DFT results

AgCd2GaSe4 [No. 6] by LAK -> V/N 28.8 Å³ per atom
Al5SiS4 [No. 87], at 4 GPa by DFT (LDA) -> V/N 15.9 Å³ per atom
NaC9H7O7 [No. 2], -1.5% uniaxial strain along [001] by DFT-r2SCAN -> V/N 10.0 Å³ per atom [experiment: unstrained NaC9H7O7 (P-1): volume = 10.08 Å³/atom (296 K, diffraction)]
Sr4Zn3Ga [No. 25] by DFT-PBEsol -> V/N 30.0 Å³ per atom
Hf2Ni3CuGa2 [P3m1], +1.5% uniaxial strain along [0001] by DFT-r2SCAN -> V/N 14.4 Å³ per atom
C14 Laves phase TaCo2, +3.6% biaxial strain in the (10-10) plane by EAM (force field) -> V/N 13.5 Å³ per atom [experiment: unstrained TaCo2 (Fd-3m): volume = 12.59 Å³/atom (diffraction)]
SrYF5 [P4/mmm] by DFT-r2SCAN -> V/N 13.0 Å³ per atom
TiP4 [No. 65] by r²SCAN+D3(BJ) -> V/N 15.9 Å³ per atom
Ag2GeSSe2 [Cmc21], -1.2% biaxial strain in the (001) plane by DFT-PBEsol -> V/N 23.3 Å³ per atom
IrGe [No. 14] by DFT-r2SCAN -> V/N 15.1 Å³ per atom [experiment: IrGe (Pnma): volume = 15.37 Å³/atom (diffraction)]
CuAgAsO3 [No. 7] by DFT-HSE06 -> V/N 13.6 Å³ per atom
RuAu2O2F4 [No. 12] by SevenNet-0 (machine-learned potential) -> V/N 18.4 Å³ per atom
MoRh3Pt4 [I4/mmm] by LAK -> V/N 15.4 Å³ per atom
Nb7Cu [I4/mmm] by DFT-r2SCAN -> V/N 17.3 Å³ per atom
Cr3C2 [P4/mbm], +1.5% biaxial strain in the (110) plane by DFT-r2SCAN -> V/N 8.5 Å³ per atom [experiment: unstrained Cr3C2 (Pnma): volume = 8.98 Å³/atom (diffraction)]
KBe2BO3F2 [R32] by DFT-PBEsol -> V/N 11.8 Å³ per atom [experiment: volume = 11.78 Å³/atom (diffraction)]
In4Sn4BiSb3 [No. 8] by DFT-r2SCAN -> V/N 29.8 Å³ per atom
C3S8 [P-1], at 6 GPa by PET-OMat-S+D3(BJ) (machine-learned potential) -> V/N 15.8 Å³ per atom [experiment: C3S8 (P-1) at ambient pressure: volume = 20.98 Å³/atom (diffraction)]
Pt2Si [No. 194] by DFT-PBEsol -> V/N 14.6 Å³ per atom [experiment: Pt2Si (I4/mmm): volume = 15.49 Å³/atom (diffraction)]
Ti2NiF9 [No. 164] by HSE12 (remark: doubtful) -> V/N 14.5 Å³ per atom
Ba3ZrTiRuO9 [No. 38] by DFT-r2SCAN -> V/N 13.5 Å³ per atom
Fe3Se4 [No. 12] by DFT-PBEsol -> V/N 15.2 Å³ per atom [experiment: volume = 17.70 Å³/atom (diffraction)]
Tl2IrBr5 [No. 123] by DFT (LDA) -> V/N 29.6 Å³ per atom
Ba2UAu2S5 [No. 12] by DFT-PBEsol -> V/N 24.1 Å³ per atom
Pd5Cu [No. 65], +1.5% biaxial strain in the (001) plane by DFT-PBEsol -> V/N 14.2 Å³ per atom
AgSnTlS3 [No. 63], -0.8% biaxial strain in the (001) plane by PET-OMAD-S (machine-learned potential) -> V/N 22.5 Å³ per atom
In3Al2PSb4 [No. 5], -3% biaxial strain in the (001) plane by PET-OMAD-S (machine-learned potential) -> V/N 29.1 Å³ per atom
AlB4NP4 [No. 160] by MACE-MPA-0 (machine-learned potential) -> V/N 11.6 Å³ per atom
B2AsSb [No. 160] by DFT-r2SCAN -> V/N 15.9 Å³ per atom
CdZnTe2 [Amm2] by r²SCAN+D3(BJ) -> V/N 27.1 Å³ per atom
Zr3PO [No. 148], R-3 order with 62% unlike pairs by DFT-PBEsol -> V/N 17.0 Å³ per atom
LaAlO [No. 129], +2% biaxial strain in the (001) plane by DFT-PBEsol -> V/N 22.5 Å³ per atom